First-principles data

Mn$_{4}$Ta$_{2}$O$_{9}$ (P$\bar{3}$c1) by r2SCAN+U => density 6.84 g/cm³; vs observed: density = 6.81 g/cm³ (hexagonal, Mn4Nb2O9 type, X-ray density)
BaSrTh2Sc4Pt2Ge2N2 (Pmma) by DFT (r2SCAN) => bulk modulus 58 GPa
Hf$_{6}$Ta$_{3}$Sn$_{4}$C$_{6}$ (P$\bar{3}$m1) by DFT (PBEsol) => formation energy -0.75 eV per atom
TaSbO$_{4}$ (Pna2$_{1}$), (010) surface plane by DFT (r2SCAN) => surface energy 0.93 J/m²
SrCa$_{3}$Se$_{4}$ (P6$_{3}$mc) by the study of doping limits (r2SCAN+rVV10, against HSE06's band edges) => n-type doping limit below the conduction-band bottom -1.07 eV, p-type doping limit above the valence-band top -0.50 eV, higher doping limit -0.50 eV
Ba$_{4}$Sr$_{12}$LaAsS$_{16}$ (I4/m) by hybrid DFT (HSE06) => calculated least direct gap 1.65 eV, calculated band gap with spin-orbit coupling 1.63 eV
Be$_{4}$TeSe$_{3}$ (P3m1), $\mathrm{H_{i}}$ defect by the study of a defect in HSE06 (with r2SCAN+rVV10's lattice and size correction) => defect's donor level by HSE06, below the conduction-band bottom 2.49 eV, defect's acceptor level by HSE06, above the valence-band top 0.44 eV, defect's deepest level by HSE06, from the nearer band edge 0.44 eV, formation energy of interstitial H⁺ at the valence-band top, from H2 gas, by HSE06 1.93 eV
dehydrated dioptase (CuSiO$_{3}$) by hybrid DFT (HSE06) => calculated band gap 4.31 eV; vs observed: band gap = 3.52 eV (dehydrated dioptase, powder, 300 K, UV-VIS reflectance)
SnTa$_{2}$O$_{6}$ (C2) by DFT (r2SCAN) => calculated band gap 2.53 eV
Ru$_{4}$Pt$_{3}$ (R$\bar{3}$m) by DFT (r2SCAN) => formation energy 0.02 eV per atom
PbMgAl$_{2}$Mo$_{3}$O$_{11}$ (P6$_{3}$mc) by hybrid DFT (HSE06) => calculated least direct gap 2.30 eV, calculated band gap with spin-orbit coupling 2.18 eV
ScNiAl (Pnma), (100) surface plane, ISPIN = 1 by DFT (r2SCAN) => surface energy 1.84 J/m²
CdPd2Te6 (Pbca) by r2SCAN+rVV10 => density 7.60 g/cm³, energy above competing phases 80 meV/atom, cohesive energy 3.07 eV/atom, states at Fermi level 0.48 per eV per atom
Fe$_{7}$AlB$_{6}$ (P$\bar{1}$) by DFT (r2SCAN) => formation energy -0.28 eV per atom
PtIn (Pm$\bar{3}$m), (221) surface plane by DFT (r2SCAN) => surface energy 0.86 J/m²
NaLa$_{5}$Si$_{12}$O$_{2}$N$_{20}$ (P4) by hybrid DFT (HSE06) => calculated band gap 4.39 eV
V$_{6}$WRu (I4/mmm), (100) surface plane by DFT (r2SCAN) => work function 4.77 eV
K2CdO2 (P21/c) by hybrid DFT (HSE06) => calculated band gap 1.85 eV
RbBa4O4 (I4/m) by DFT (r2SCAN) (remark: with most of the surface rearranged) => mean surface energy of the equilibrium shape 0.27 J/m², flatness of the equilibrium shape 1, elongation of the equilibrium shape 1.04, sphericity of the equilibrium shape 0.87, formation energy of a 5 nm particle -2.285 eV per atom
In$_{2}$AlAs$_{3}$ (Cc) by r2SCAN+rVV10 => shear modulus 33 GPa, Young's modulus 86 GPa
Na$_{2}$Ba$_{3}$H$_{4}$SBr$_{2}$ (I4/mmm) by HSEsol => calculated band gap 3.50 eV
Y$_{3}$Sc$_{2}$Ga$_{3}$O$_{12}$ (Ia$\bar{3}$d) by DFT (r2SCAN) => density 5.18 g/cm³, energy above competing phases -23 meV/atom, cohesive energy 6.41 eV/atom; vs observed: density = 5.2 g/cm³ (garnet)
PdSiSe3 (P4/m) by rev-vdW-DF2 => calculated least direct gap 0.86 eV
Ba$_{3}$SrZr$_{2}$Nb$_{2}$O$_{12}$ (P$\bar{3}$) by DFT (r2SCAN) => density 5.90 g/cm³, energy above competing phases 118 meV/atom, cohesive energy 6.55 eV/atom
Pb2HfS4 (Pbam), neutral S vacancy by r2SCAN+rVV10 => change of the net moment by a vacancy 0.00 μB
Ti$_{2}$Ru$_{4}$SnSi (I4$_{1}$/amd), (110) surface plane by r2SCAN+rVV10 => work function 4.48 eV
lutetium aluminum garnet (Lu$_{3}$Al$_{5}$O$_{12}$) by DFT (r2SCAN) => volume 10.5 Å³ per atom
RbCaVO$_{4}$ (P2$_{1}$/m) by an optimally tuned hybrid with spin-orbit coupling => calculated band gap 6.90 eV
LiBaScS$_{3}$ (Cmcm) by hybrid DFT (HSE06) => calculated least direct gap 2.65 eV
CsY14Ge12Te2 (Immm) by r2SCAN, for its lowest face => surface energy 0.15 J/m², work function 2.10 eV
W$_{5}$Ge$_{3}$ (P4/nmm) by DFT (r2SCAN) => volume 15.3 Å³ per atom
CaY$_{4}$Ge$_{4}$Te (Pmmn) by r2SCAN, for its lowest face => surface energy 0.21 J/m², work function 3.59 eV